Formula	Symmetry	Case	Functional	V/N [Å^3/atom]	measured
Ti8Ir	I4/mmm	-	GFN1-xTB (tight binding)	17.1	-
LiTiPb2O6	R3	-1.5% strain applied along the [1-100] axis	r2SCAN meta-GGA	12.6	-
La3TiSb5	P6_3/mcm	-	GGA-PBEsol	26.6	-
MgZn3STe3	Amm2	+1% strain applied along the [100] axis	HSE06 hybrid DFT	27.8	-
V3HfCN3	P4/mmm	-	r2SCAN meta-GGA	9.9	-
La3Cu7Pd2	R-3m	-	HSE06 hybrid DFT	17.9	-
YbCo2Ga2	I4/mmm	(001) biaxial strain, ε = -1%	GGA-PBEsol	15.4	-
Sr2PtAl	R3m	-	MS-PBEl	34.6	-
LuPt5As	P4/mmm	-	GGA-PBEsol	16.4	-
CrB-type ZrSi	-	+1.5% strain applied along the [100] axis	HISS	17.4	unstrained ZrSi (Cmcm): volume = 17.49 Å³/atom (diffraction)
ZnGa2SnO6	P-6m2	-	rev-vdW-DF2	11.8	-
La3Pt2AuIn3	P-62m	-	HSE06 hybrid DFT	24.4	-
Fe5GaGe2	I4/mmm	-	DFT-LDA	10.9	-
GeSiO4	P-421m	-0.8% biaxial strain in the (001) plane	r2SCAN meta-GGA	8.5	-
ordered CdSe0.125Te0.875	R3m	-	GGA-PBEsol	33.4	-
Mn2CoGe	P4/mmm	(001) biaxial strain, ε = +3%	GGA-PBEsol	11.9	-